DFT results

| Compound | Space group | System | Method | Atomic volume [Å³/atom] | experiment |
|---|---|---|---|---|---|
| w-BN | - | - | revPBE+D3(BJ) | 6 | BN (F-43m): volume = 5.91 Å³/atom (diffraction) |
| zinc blende CdSe | F-43m | (001) biaxial strain, ε = +1.6% | vdW-DF-cx | 29 | unstrained CdSe (P63mc): volume = 28.05 Å³/atom (diffraction) |
| hexagonal LiBaAs | P-6m2 | under an applied pressure of 1.5 GPa | DFT-LDA | 25 | - |
| rutile SnO2 | - | (001) biaxial strain, ε = -1% | AM05+SOC | 12 | unstrained SnO2 (P42/mnm): volume = 11.91 Å³/atom (diffraction) |
| Al | - | under an applied pressure of 3 GPa | PET-OMAD-S (machine-learned potential) | 16 | Al (Fm-3m) at ambient pressure: volume = 16.60 Å³/atom (diffraction) |
| AlAs | - | - | GFN1-xTB (tight binding) | 22 | volume = 22.67 Å³/atom (diffraction) |
| zinc blende CdS | - | (001) biaxial strain, ε = -1.2% | DFT (PBE) | 26 | unstrained CdS (F-43m): volume = 24.81 Å³/atom (diffraction) |
| layered LiRhO2 | - | - | DFT (PBEsol) | 9 | - |
| Ni3Pb2Se2 shandite | - | - | DFT-LDA | 17 | volume = 18.59 Å³/atom (diffraction) |
| rock salt RbF | Fm-3m | - | DFT (PBEsol) | 22 | volume = 22.43 Å³/atom (diffraction) |
| beta-H2CdO2 | - | (0001) biaxial strain, ε = -2.4% | PET-MAD-S 1.6+D3(BJ) (machine-learned potential) | 9 | unstrained H2CdO2 (Cm): volume = 9.85 Å³/atom (diffraction) |
| rock-salt HfC | Fm-3m | - | DFT (PBEsol) | 12 | - |
| antifluorite K2S | - | under an applied pressure of 6 GPa | DFT (PBE) | 28 | K2S (Fm-3m) at ambient pressure: volume = 33.65 Å³/atom (diffraction) |
| trigonal Y3AgIr2 | P-3m1 | - | PET-OMAD-S (machine-learned potential) | 20 | - |
| VTaCO | P-6m2 | - | r2SCAN meta-GGA | 12 | - |
| tetragonal HfZr2N3 | I4/mmm | - | MACE-MPA-0 (machine-learned potential) | 12 | - |
| B11 TiCu | - | under an applied pressure of 4.5 GPa | MACE-MPA-0 (machine-learned potential) | 14 | TiCu (P4/nmm) at ambient pressure: volume = 14.22 Å³/atom (diffraction) |
| L10 PdZn | P4/mmm | - | rVV10 | 15 | volume = 14.06 Å³/atom (diffraction) |
| tetragonal K2PdBr4 | P4/mmm | - | PET-OMAD-S (machine-learned potential) | 33 | volume = 33.79 Å³/atom (diffraction) |
| ε-ZrH2 | - | under an applied pressure of 15 GPa | PET-OMAD-S (machine-learned potential) | 8 | ZrH2 (I4/mmm) at ambient pressure: volume = 9.25 Å³/atom (diffraction) |
| CrW | Pm-3m | - | PET-OMAD-S (machine-learned potential) | 13 | - |
| B1 NbC | - | under an applied pressure of 3 GPa | MEAM (force field) | 12 | NbC (Fm-3m) at ambient pressure: volume = 11.16 Å³/atom (diffraction) |
| cubic ScPt2Ga | Fm-3m | - | PET-OMat-S (machine-learned potential) | 16 | - |
| Heusler YPd2Pb | - | - | PET-OMAD-S (machine-learned potential) | 19 | volume = 19.46 Å³/atom (diffraction) |